Simulation summary

ZrTi3N4 in C2/m by LDA (remark: doubtful: it includes the strain energy of another functional's geometry) => formation enthalpy -2.20 eV/atom
Au₄Pb₂Zr₃ in P6̄2m by optB88-vdW => formation enthalpy -0.21 eV/atom
GeO₈SnTi₂ in R3m by MS2 (remark: doubtful: it includes the strain energy of another functional's geometry) => formation enthalpy -2.20 eV/atom
In5GaAs2PSb3 in Pm by PET-MAD-S 1.6 (machine-learned potential) => formation enthalpy -0.27 eV/atom
N₅Nb₃Ta₂ in Amm2 by vdW-DF-C09 => formation enthalpy -1.65 eV/atom
MoNb₄TaW₈ in Amm2 by PBE => formation enthalpy -0.07 eV/atom
GeMoSi₅W₂ in Cm by PBEsol => formation enthalpy -0.42 eV/atom
O₂SZn₃ in Cmc2₁ by PBE+D2 (remark: doubtful: it includes the strain energy of another functional's geometry) => formation enthalpy -1.25 eV/atom
GdCoNi4 in Cmmm by PET-OMat-S (machine-learned potential) => formation enthalpy -0.24 eV/atom
W2Te3S in Cm, sheet, 1 layer by rev-vdW-DF2 => formation enthalpy -0.19 eV/atom
GeSiTa in P3₂12 by PET-OMAD-S (machine-learned potential) => formation enthalpy -0.43 eV/atom
MgO₂Zn in C2/m by PBEsol => formation enthalpy -2.07 eV/atom
chalcopyrite zinc germanium diphosphide in I4̄2d by LDA => formation enthalpy -0.22 eV/atom [expt.: formation enthalpy -96.7 kJ/mol]
SbScSnTe₄ in R3m by vdW-DF2 (remark: doubtful: it includes the strain energy of another functional's geometry) => formation enthalpy -0.48 eV/atom
alpha-quartz silicon(IV) oxide by r²SCAN (remark: doubtful: it includes the strain energy of another functional's geometry) => formation enthalpy -3.05 eV/atom [expt.: formation enthalpy -910.94 kJ/mol (alpha, 298 K)]
As₂In₆NPSb₂ in Cm by LAK (remark: doubtful: it includes the strain energy of another functional's geometry) => formation enthalpy -0.21 eV/atom
Na3As-type trisodium antimonide by r²SCAN => formation enthalpy -0.58 eV/atom [expt.: formation enthalpy -212.5 kJ/mol (solution calorimetry in 1 M HCl)]
PtS₈SnZr₂ in C2/m by PBE+D3(BJ) => formation enthalpy -0.99 eV/atom
GeNi₂Pt₂Si₃ in Pm by RPBE (remark: doubtful: it includes the strain energy of another functional's geometry) => formation enthalpy -0.47 eV/atom
TaWSe4 in C2/m by WC (remark: doubtful: it includes the strain energy of another functional's geometry) => formation enthalpy -0.66 eV/atom
N₂O₁₂Si₆Sr₃ in P3̄ by r2SCAN+rVV10 (remark: doubtful: it includes the strain energy of another functional's geometry) => formation enthalpy -2.99 eV/atom
Hf₃Se₈Zr, nanosheet by PBE => formation enthalpy -1.35 eV/atom
Al₂GaInO₈Si in Cm by SevenNet-0 (machine-learned potential) => formation enthalpy -2.36 eV/atom
hexagonal copper(II) sulphide by BLYP => formation enthalpy -0.20 eV/atom [expt.: formation enthalpy -53.1 kJ/mol (covellite, 298.15 K)]
GeMoS₈Y₂ in I4̄m2 by PBEsol => formation enthalpy -1.02 eV/atom
Bi2Sb2Se3Te3 in Pm by PBE+D3(BJ) => formation enthalpy -0.23 eV/atom
In2AlSbAs2 in P3m1 by PBE => formation enthalpy -0.22 eV/atom
Pb₆S₃SeTe₂ in C2/m by r²SCAN (remark: doubtful: it includes the strain energy of another functional's geometry) => formation enthalpy -0.61 eV/atom
GeN₄Si₂ in P2₁/m by PET-MAD-S 1.6+D3(BJ) (machine-learned potential) => formation enthalpy -0.99 eV/atom
CoCuInSb in Pmn21 by optB86b-vdW (remark: doubtful: it includes the strain energy of another functional's geometry) => formation enthalpy 0.01 eV/atom
Al₃As₄Ga₃P₂ in P3m1 by PBE (remark: doubtful: it includes the strain energy of another functional's geometry) => formation enthalpy -0.42 eV/atom
Ge₅N₈Si in I4̄ by r2SCAN+rVV10 (remark: doubtful: it includes the strain energy of another functional's geometry) => formation enthalpy -0.37 eV/atom